Computed values

HSE06 gives the (110) face of Mo4Ta5 (I4/mmm, #139) (20.4 Å film) a calculated VBM–CBM gap of 0.0 eV.

HISS gives the (10-11) face of Al4CuNi2 (R-3m, #166) (10.4 Å film) a calculated VBM–CBM gap of 0.0 eV.

r2SCAN predicts that the (110) face of zircon-type AsO4Sc (7.1 Å film) has a calculated VBM–CBM gap of 4.0 eV.

HSE03 predicts that the (11-20) face of Gadox (Gd2O2S) (3.8 Å film) has a calculated VBM–CBM gap of 3.4 eV. In the lab, bulk Gd2O2S (P-3m1) shows an optical gap of 4.6 eV (roughly, at an unstated temperature).

HSE06 predicts that the (100) face of GeRu2Ta (I4/mmm, #139) (10.3 Å film) has a calculated VBM–CBM gap of 0.0 eV.

r2SCAN gives AuCu2Ni2Zr (Imm2, #44) a calculated VBM–CBM gap of 0.0 eV.

r²SCAN+SOC gives Sc6SiSn2 (P-62m, #189) a calculated VBM–CBM gap of 0.0 eV.

TM gives the (110) face of MoRh2Zn (P4/mmm, #123) (7.9 Å film) a calculated VBM–CBM gap of 0.0 eV.

HSE06 gives the (100) face of BaIr2Sn2 (P4/nmm, #129) (4.5 Å film) a calculated VBM–CBM gap of 0.0 eV.

revTPSS gives Cl2I2MoO (P1, #1) a calculated VBM–CBM gap of 0.0 eV.

HSE06 gives AgPd2Sc4 (R-3m, #166) a calculated VBM–CBM gap of 0.0 eV.

HSE06 predicts that a (110) film of MgZrZn2 (about 9 Å thick) has a calculated VBM–CBM gap of 0.0 eV.